First-principles data

MACE-MPA-0 (machine-learned potential) predicts that SnPbTe2 [P4/mmm] has a highest zone-centre vibration of the computed cell of 76.67 cm⁻¹. DFT (PBEsol) predicts that trigonal Al₂InGa₃AsN₅ [P3] has a Vickers hardness (empirical estimate) of 12.22 GPa, a longitudinal speed of sound in a polycrystal of 6.875 km/s, a transverse speed of sound in a polycrystal of 3.831 km/s and an elastic Debye temperature of 538.4 K. In experiments on InSe (layered, R3m), the electron affinity is 4.45 eV (few layers). r²SCAN+D3(BJ) gives a 2D form of γ-indium monoselenide (2 layers) an electron affinity of 4.48 eV. PW91 gives a slab model of the (001) surface of CuAuSn (about 13 Å thick, with Pb for the outermost Sn) a computed band gap of 0.00 eV. In experiments on undoped GeO2 (hexagonal, quartz type, P3121), the band gap is 6.6 eV. PBE0@PBE gives the H_O defect in quartz-type germanium dioxide (1 in 18) a computed widest gap near the Fermi level of 2.915 eV, a computed gap between filled and empty levels of 2.058 eV, a net spin moment of the cell of 1 μB and a largest spin moment on one atom of 0.163 μB. revPBE gives the (010) FeB-type YNi surface (6.1 Å film) (remark: doubtful: it includes the strain energy of another functional's geometry) a surface energy of 1.17 J/m². DFT-LDA gives the (010) orthorhombic Si₃Ge surface [Imm2] (6.4 Å film, hydrogen-capped) (remark: doubtful: it includes the strain energy of another functional's geometry) a surface energy relative to the bulk and H2 molecules of 0.089 J/m². BLYP gives the (100) orthorhombic MgCdZn₃Se₅ surface [Imm2] (4.1 Å film) an ionization potential of 5.41 eV. PET-MAD-S 1.6 (machine-learned potential) predicts that the (0001) surface of beta-MoSi2 [P6222] (8.8 Å film) has a surface energy of 1.91 J/m². DFT (PBE) gives a slab model of the (110) surface of Ta (tantalum) (about 9 Å thick, with Mo for the outermost Ta) a work function of 4.35 eV. DFT (r2SCAN) gives Sc-site vanadium in NiAs-type scandium monotelluride [P6₃/mmc] (under +1% of biaxial strain in the (0001) plane, 1 in 18) (remark: doubtful: it includes the strain energy of another functional's geometry) a substitution energy of 1.75 eV. DFT (PBE) gives rhombohedral LiF₂H [R-3m] a computed widest gap near the Fermi level of 8.136 eV and a computed gap between filled and empty levels of 8.136 eV. DFT (PBEsol) gives the (11-20) rhombohedral Ga₃AlP₃As surface [R3m] (5.8 Å film) an ionization potential of 5.38 eV. LDA (VWN) gives rhombohedral Ti₂Te₂P [R-3m] a density of states within about 0.2 eV of the Fermi level of 0.469 states/eV per atom. hybrid DFT (HSE06) predicts that a slab model of the (100) surface of LaCoSi (about 8 Å thick (on the ordered crystal's own axes), with As for the outermost Si) has a work function of 2.62 eV. DFT (PBEsol) predicts that the (110) cubic Ni₂AuSn surface [Fm-3m] (4.3 Å film) has a work function of 4.76 eV. GFN1-xTB (tight binding) gives tetragonal AlGaP₂ [P-4m2] a volume of 21.9 Å³ per atom. HSE06@PBE predicts that the (100) orthorhombic GaB₂N₃ surface [Imm2] (5.4 Å film) has an electron affinity of 3.09 eV. B3LYP gives trigonal In₄AlGa₃S₂Se₆ [P3m1] a computed band gap of 1.58 eV. PBE+D3(BJ) gives the (010) monoclinic Ga₃AlAs₄ surface [Cm] (8.1 Å film) an ionization potential of 5.29 eV. DFT (r2SCAN) predicts that the (100) tetragonal NbCrC surface [P4/nmm] (4.6 Å film) (remark: doubtful) has a density of states within about 0.2 eV of the Fermi level of 0.562 states/eV per atom, a spin polarisation near the Fermi level of 16.26 % and a largest spin moment on one atom of 2.410 μB. PET-OMAD-S (machine-learned potential) predicts that cubic Be₄SeS₃ [P-43m] has a volume of 14.8 Å³ per atom. PW91 gives Au substituting for Cu in MgCuAl2 [Cmcm] (12.5% Au) a density of states within about 0.4 eV of the Fermi level of 0.265 states/eV per atom. hybrid DFT (HSE06) predicts that Cd3Hg3S3Te2Se [P31m] (remark: doubtful: it includes the strain energy of another functional's geometry) has an energy of mixing from CdHgSSe and CdHgSTe in the P3m1 structure of -0.720 meV/atom.